Computed values

Task: estimate the PET-OMAD-S (machine-learned potential) result for MgCdSe2 [P3m1, No. 156].
Answer: average volume per atom 27.2 Å3/atom

Task: estimate the SevenNet-0 (machine-learned potential) result for TaTiW2 [Pmmm, No. 47].
Answer: average volume per atom 16.6 Å3/atom

In the lab, TaC (Fm-3m) shows a volume of 11.04 Å³/atom (diffraction).
Task: estimate the DFT-PBEsol result for WC-type TaC [P-6m2].
Answer: average volume per atom 11.3 Å3/atom

Q: What does DFT-PBE give for Co3NiSi8 [C2/m, No. 12] (+1.5% (100) biaxial strain)?
A: The average volume per atom is 13.2 Å3/atom.

Experiment gives SnSe2 (P-3m1) a volume of 25.64 Å³/atom (diffraction).
Q: What does PET-OMat-S+D3(BJ) (machine-learned potential) give for CdI2-type stannic selenide?
A: The average volume per atom is 25.7 Å3/atom.

Task: estimate the GFN1-xTB (tight binding) result for HfTi3O8 [Cmmm, No. 65].
Answer: average volume per atom 9.7 Å3/atom

Q: What does DFT-PBEsol give for SnSiS [P4/nmm]?
A: The average volume per atom is 19.9 Å3/atom.

Q: What does PET-OMat-S (machine-learned potential) give for Ga2AlN3 [Imm2, No. 44]?
A: The average volume per atom is 11.4 Å3/atom.